First-principles data

DFT-r2SCAN predicts that the (10-10) surface of V2W [P-3m1] (11.0 Å film) has a density of states within about 0.2 eV of the Fermi level of 1.201 states/eV per atom.
DFT (LDA) predicts that N-site Se (site 2 of 2) in hexagonal ditantalum nitride [P-31m, no. 162] (substituted fraction x = 1/9) has a density of states within about 0.4 eV of the Fermi level of 0.436 states/eV per atom.
DFT-r2SCAN gives a neutral Rh vacancy (next to 2 Co and 10 Rh) in Rh7Co2 [P-31m] (27-atom cell) (remark: not the ground state) a mean outward shift of the defect site's first shell of neighbours of -0.021 Å and a largest shift of a host atom of 0.045 Å.
DFT-PBEsol gives Sr2PdNi3As4 [P-4m2] an elastic constant C33 of 172.7 GPa, an elastic constant C44 of 54.80 GPa and a Poisson's ratio (Hill average) of 0.309.
DFT-r2SCAN predicts that Fe2YAsP [Fmm2, no. 42] has a lattice constant a of 5.459 Å, a lattice constant b of 5.461 Å, a lattice constant c of 9.813 Å, a density of 6.959 g/cm³, a mean distance to the nearest neighbour of 2.370 Å and a mean distance from Fe to its 4 nearest neighbours of 2.237 Å.
DFT-PBEsol gives Sn3IrCa3 [C2/m, no. 12] (remark: without LO-TO splitting) a top optical phonon of 204 cm⁻¹.
SOGGA gives a neutral O interstitial in gold [R-3m, no. 166] (27-atom host supercell, chemical potentials taken from the elemental phases) (remark: doubtful: it includes the strain energy of another functional's geometry) a defect formation energy of 1.26 eV.
DFT-PBEsol predicts that LaRhSn [P-62m] has a density of states within about 0.2 eV of the Fermi level of 0.720 states/eV per atom.
r²SCAN+SOC gives Ge substituting for Sb (5-fold site) in CuTi2Sb3 [P-4m2] (1 in 12) (remark: doubtful: it includes the strain energy of another functional's geometry) a substitution energy of 0.55 eV.
HISS gives CrZrV2N4 [Pmmm, no. 47] a computed band gap of 0.00 eV.
MACE-MPA-0 (machine-learned potential) gives YNaSSe [R3m, no. 160] a shear modulus (Hill average) of 24.16 GPa, a Young's modulus (Hill average) of 59.73 GPa, an elastic constant C11 of 89.02 GPa, an elastic constant C12 of 23.15 GPa, an elastic constant C13 of 17.28 GPa and an elastic constant C33 of 55.98 GPa.
DFT-r2SCAN predicts that the (11-20) surface plane of In5NAs3Sb [R3m, no. 160] (slab thickness = 8.4 Å) has a surface energy of 0.31 J/m².
vdW-DF-cx predicts that the (11-20) surface plane of RuTi4 [R-3m, no. 166] (slab thickness = 4.4 Å) has a computed band gap of 0.00 eV.
DD-PBE0 gives chalcopyrite CdSiAs2 [I-42d] a computed widest gap near the Fermi level of 1.076 eV and a computed gap between filled and empty levels of 1.076 eV. In the lab, it shows a band gap of 1.6 eV.
DFT-PBEsol predicts that Ru substituting for Fe (site 1 of 4) in Fe7Pt6Pd [P4/mmm] (7.14% Ru) has a density of states within about 0.4 eV of the Fermi level of 0.804 states/eV per atom, a spin polarisation near the Fermi level of -27.57 %, a net spin moment of the cell of 42.21 μB and a largest spin moment on one atom of 2.989 μB.
DFT-PBEsol predicts that the (1 0 1) surface plane of In2Ni4Sr [I4/mcm, no. 140] (slab thickness = 5.5 Å) has a surface energy of 1.22 J/m².
DFT-PBEsol predicts that a neutral Ar interstitial in MnGdGe2O7 [Cmme, no. 67] (44 atoms per supercell) has a net spin moment of the cell of 44 μB and a largest spin moment on one atom of 6.870 μB.
r²SCAN+SOC predicts that neutral Sb on the Pd site in Pd2ZrSb [P6_3/mmc, no. 194] (32 atoms per supercell) has a density of states within about 0.4 eV of the Fermi level of 0.415 states/eV per atom.
DFT-r2SCAN gives Ag-site Zn in In5Ag2Ca [Immm, no. 71] (substituted fraction x = 1/6) a substitution energy of 0.19 eV.
revTPSS gives Nb2WSi2 [P4/mbm] (remark: doubtful: it includes the strain energy of another functional's geometry) an energy of formation of -0.57 eV per atom.
WC gives ZnTiZr4 [P4/mmm, no. 123] (remark: doubtful: it includes the strain energy of another functional's geometry) an energy of formation of -0.04 eV per atom.
HSEsol predicts that the (001) surface of ZnAs2 [P43212] (14.5 Å film) has a computed smallest direct gap of 2.137 eV. In experiments on bulk ZnAs2 (monoclinic, P21/c), the band gap is 1.05 eV (exciton optical spectroscopy).
DFT-r2SCAN gives Ni2Co7Y3 [C2/m, no. 12] a density of states within about 0.4 eV of the Fermi level of 0.953 states/eV per atom, a spin polarisation near the Fermi level of -58.51 % and a largest spin moment on one atom of 1.690 μB.
GAM gives the (11-20) surface of BaZnSn [P63/mmc] (9.3 Å film) an electron affinity of 2.92 eV.
rev-vdW-DF2 predicts that Ti-site Ta in W2V5Ti [I4/mmm, no. 139] (substituted fraction x = 1/4) has a density of states within about 0.4 eV of the Fermi level of 1.384 states/eV per atom.
DFT-PBEsol gives the (0 1 0) surface plane of ScSbTe3 [Pnma, no. 62] (slab thickness = 4.2 Å) a surface energy of 0.34 J/m².
DFT-PBEsol gives the (0 1 0) surface plane of Li3Cs2I5 [C2/m, no. 12] (slab thickness = 7.0 Å) a surface energy of 0.16 J/m².
DFT-HSE06 predicts that the neutral H self-interstitial in PdRb2H6 [Fm-3m, no. 225] (36 atoms per supercell) has a computed widest gap near the Fermi level of 1.781 eV, a computed gap between filled and empty levels of 1.568 eV, a net spin moment of the cell of 1 μB and a largest spin moment on one atom of 0.213 μB.
mBEEF gives a neutral Ga monovacancy in BiGaZn [F-43m, no. 216] (24 atoms per supercell) a computed gap between filled and empty levels of 0.000 eV.
DFT-HSE06 predicts that the (11-20) surface plane of NbTa2VC4 [R-3m, no. 166] (slab thickness = 7.7 Å) has a computed band gap of 0.00 eV.
DFT-r2SCAN predicts that CuAu8Ge2 [C2/m, no. 12] has a density of states within about 0.4 eV of the Fermi level of 0.295 states/eV per atom.
DFT-HSE06 predicts that Sn substituting for As in BaLaNi2As2 [P-3m1] (1 in 8) (remark: doubtful: it includes the strain energy of another functional's geometry) has a substitution energy of 1.79 eV.